[SevenNet-l3i5 (machine-learned potential)] Ga2Al3N5 [C2/m]: ΔEf = -0.75 eV atom⁻¹
[PBEsol] Cu4ZrMg [F-43m]: cell volume per atom = 14.1 Å3/atom
[SCAN+rVV10] ordered GaOCl0.5Br0.5 [Pmm2]: average electron effective mass = 0.32 m0
[PBEsol] AlB2 [P6/mmm], +3% uniaxial strain along [11-20], other dimensions held: calculated band gap Eg = 0.00 eV
[HSE06] CoCuSe2 [P-4m2], on the lattice of MnCoSe2: magnetization M = 0.58 μB per atom
[r2SCAN] Y8S3 [R-3m]: cell volume per atom = 27.6 Å3/atom
[PBEsol] Au2Mo3 [I4/mmm]: ΔEf = 0.16 eV atom⁻¹
[r2SCAN] CdCa2O3 [Immm]: bulk modulus B0 = 125 GPa
[vdW-DF2] MnRh2Pb4 [P4/mmm] (remark: not the ground state): magnetization M = 0.00 μB per atom
[TASK] ZnSrO2 [R-3m], -1% biaxial strain in the (10-10) plane: calculated band gap Eg = 3.80 eV; vs measured: ZnSrO2 (Pnma): band gap 3.95 eV (nanostructure, optical absorption edge)
[PBEsol] Al5Cu2NiIr2 [Cm], +3% biaxial strain in the (010) plane, other dimensions held: calculated band gap Eg = 0.00 eV
[HSE12] TiMn2Se6 [P-3m1], at 4 GPa: largest single-site spin moment (m_max) = 3.789 μB